Simulation summary

According to SOGGA, tetragonal barium strontium gallium oxide BaSr2GaO (space group P4/mmm, tetragonal) has a density of states N(E) averaged over approximately EF ± 0.2 eV of 0.782 states/eV per atom, a Hill-averaged shear modulus GH of 25.19 GPa, a VRH Young's modulus of 62.71 GPa, a second-order elastic constant C11 of 70.97 GPa, a second-order elastic constant C12 of 37.41 GPa and a second-order elastic constant C13 of 18.32 GPa.
According to DFT (PBEsol), Pt2Mo-type MoNi2 (remark: without LO-TO splitting) has a highest optical phonon frequency at Γ of 260 1/cm.
According to DFT (r2SCAN), tetragonal scandium titanium phosphide ScTiP (space group P4/nmm, tetragonal) has an intrinsic resistivity at 300 K of 42 μΩ cm.
According to vdW-DF-cx+U, orthorhombic La-Pd-Pt-Ag compound LaPd2Pt2Ag (space group Imm2, orthorhombic) has a density of states N(E) averaged over approximately EF ± 0.2 eV of 0.749 states/eV per atom.
At the r2SCAN+D3(BJ) level, rhombohedral bismuth aluminum oxide BiAlO3 (space group R-3, rhombohedral) shows a density ρ of 6.689 g/cm^3, an average distance from each atom to its closest neighbor of 1.930 Å, an a-axis length of 4.973 Å, a c-axis length of 19.75 Å and a mean distance d_avg of the 6 nearest atoms from the Al site of 1.894 Å. Experiment gives BiAlO3 (perovskite, R3c) a density of 8.201 g/cm³ (from unit-cell volume).
At the DFT-LDA level, triclinic Cu2GaAlSe2S2 (space group P1, triclinic) shows a volume of 19 Å^3/atom.
According to vdW-DF-cx, rhombohedral RbYSTe (space group R3m, rhombohedral) has a lowest zone-center optical phonon frequency (negative if imaginary) of 71.91 1/cm.
According to hybrid DFT (HSE06), rhombohedral cesium rubidium bromide CsRbBr2 (space group R-3m, rhombohedral) (3 GPa) has a theoretical Eg^dir of 5.875 eV.
At the r2SCAN+D3(BJ) level, monoclinic Sr2H4SeS3 (space group Cm, monoclinic) shows a min. S–1NN distance of 1.341 Å and a first-shell S bond distance (max.) of 1.342 Å.
According to hybrid DFT (HSE06), orthorhombic gold arsenide Au2As (space group Immm, orthorhombic) has a theoretical VBM–CBM gap of 0.0 eV.
According to WC, ScZrNi2 (space group Fm-3m) has a density of states N(E) averaged over approximately EF ± 0.2 eV of 0.875 states/eV per atom and a Fermi velocity averaged over the Fermi surface of 3.814 10⁵ m/s.
At the DFT (r2SCAN) level, tetragonal Ba-Pt-Cu compound BaPt2Cu4 (space group I4/mmm, tetragonal) shows a volume of 16 Å^3/atom.
According to TM, MgLaNi2Bi2 (space group P-3m1) has an E_form of -0.4 eV/atom.
At the Stillinger-Weber (force field) level, rhombohedral HgCd4Se2Te3 (space group R3m, rhombohedral) shows a Hill-averaged shear modulus GH of 21.74 GPa, a VRH Young's modulus of 56.43 GPa, a second-order elastic constant C11 of 77.60 GPa, a second-order elastic constant C12 of 31.82 GPa, a second-order elastic constant C13 of 29.49 GPa and a second-order elastic constant C33 of 81.36 GPa.
At the DFT (r2SCAN) level, trigonal H2Sb2ZrO6 (space group P-3m1, trigonal) shows a theoretical VBM–CBM gap of 3.7 eV.
At the hybrid DFT (HSE06) level, tetragonal Ga4Ge2TeSe (space group I-4, tetragonal) shows an E_form of -0.3 eV/atom.
According to r2SCAN+D3(BJ), PtTe (space group R-3m) (+2.4% uniaxial strain along [1-100]) (remark: without LO-TO splitting) has a highest optical phonon frequency at Γ of 179 1/cm. In experiments on PtTe (R-3m), the highest zone-centre phonon is 185.1 cm⁻¹ (film, Raman).
According to rSCAN, trigonal La-Au-Ag-Zn compound LaAu2AgZn2 (space group P-3m1, trigonal) (remark: doubtful: it includes the strain energy of another functional's geometry) has an E_form of -0.5 eV/atom.
According to hybrid DFT (HSE06), HgAl4As4S (space group R3m) (on the lattice of HgGa4As4S) has a theoretical Eg^dir of 1.994 eV.
At the hybrid DFT (HSE06) level, ilmenite-type MgTiO3 (biaxially strained by +2% in the (11-20) plane) shows a theoretical Eg^dir of 5.190 eV. Experimentally, unstrained MgTiO3 (R-3) has a band gap of 3.7 eV (298 K).
At the SOGGA level, tetragonal Ti-Pt-Ni compound TiPtNi2 (space group P4/mmm, tetragonal) shows a bulk modulus B0 of 239 GPa.
At the r2SCAN+D3(BJ) level, tetragonal strontium aluminum sulfide SrAl2S4 (space group I422, tetragonal) (biaxially strained by +0.8% in the (110) plane) (remark: without LO-TO splitting) shows a highest optical phonon frequency at Γ of 517 1/cm.
According to HSE12, rhombohedral Ga5As2Sb3 (space group R-3m, rhombohedral) (fixed In5As2Sb3 cell) (remark: doubtful: this method may have relaxed the cell to another structure than the given one) has a density of states N(E) averaged over approximately EF ± 0.2 eV of 0.429 states/eV per atom.
According to hybrid DFT (HSE06), hexagonal cesium rubidium yttrium selenide CsRbY2Se4 (space group P-6m2, hexagonal) has a theoretical VBM–CBM gap of 2.8 eV.
According to MACE-MPA-0 (machine-learned potential), monoclinic yttrium lutetium oxide Y3LuO8 (space group Cm, monoclinic) has a Hill-averaged shear modulus GH of 55.53 GPa, a VRH Young's modulus of 148.9 GPa, a highest Gamma-point phonon wavenumber of the calculated cell of 889.3 1/cm, an YO2–LuO2 mixing energy (C2/m endmembers as reference) of 4.763 meV atom⁻¹, a ν (Hill average) of 0.341 and a polycrystalline longitudinal sound velocity of 6.160 km/s.
At the RS-DDH level, tausonite (SrTiO3) shows a theoretical VBM–CBM gap of 3.5 eV. When it is measured, the band gap is 3.2 eV (powder, photoelectrochemical photocurrent spectrum).
At the HSE12 level, monoclinic Ag2CdSiSSe3 (space group Cm, monoclinic) (ε_biax = +2% in the (001) plane, all other strains zero) shows a theoretical Eg^dir of 1.808 eV, an E_strain of 6.968 meV atom⁻¹ and an average in-plane stress (σxx + σyy)/2 (tensile > 0) of 2.140 GPa.
According to DFT (r2SCAN), monoclinic magnesium cadmium zinc telluride Mg2CdZnTe4 (space group Cm, monoclinic) has a reciprocal of the direction-averaged inverse hole effective mass of 0.449 mₑ, a highest Gamma-point phonon wavenumber of the calculated cell of 266.2 1/cm and a Cd3ZnTe4–Mg3ZnTe4 mixing energy (Cm endmembers as reference) of 1.116 meV atom⁻¹.
At the DFT-LDA level, monoclinic hafnium oxide HfO2 (space group C2/m, monoclinic) shows a volume of 14 Å^3/atom. In the lab, HfO2 (P21/c) shows a volume of 11.53 Å³/atom (diffraction).
According to DFT (PBEsol), LaTiC (space group Pmmn) (on the lattice of LaScC) has a density of states N(E) averaged over approximately EF ± 0.2 eV of 1.063 states/eV per atom and an orientation-averaged ρλ product of 15.97 10⁻¹⁶ Ω m².
According to DFT (r2SCAN), Y2O3 (space group Pbcn) (at 15 GPa) (remark: without LO-TO splitting) has a highest optical phonon frequency at Γ of 635 1/cm. Measurements on Y2O3 (Ia-3) at ambient pressure find a highest zone-centre phonon of 592 cm⁻¹ (powder, Raman).
At the DFT (r2SCAN) level, tetragonal barium magnesium bismuth fluoride BaMgBiF (space group P4/nmm, tetragonal) (biaxially strained by +2% in the (001) plane) shows a lowest zone-center optical phonon frequency (negative if imaginary) of 54.68 1/cm, a mean electronic dielectric constant ε∞ of 7.263 and a polarization-averaged long-wavelength refractive index of 2.695.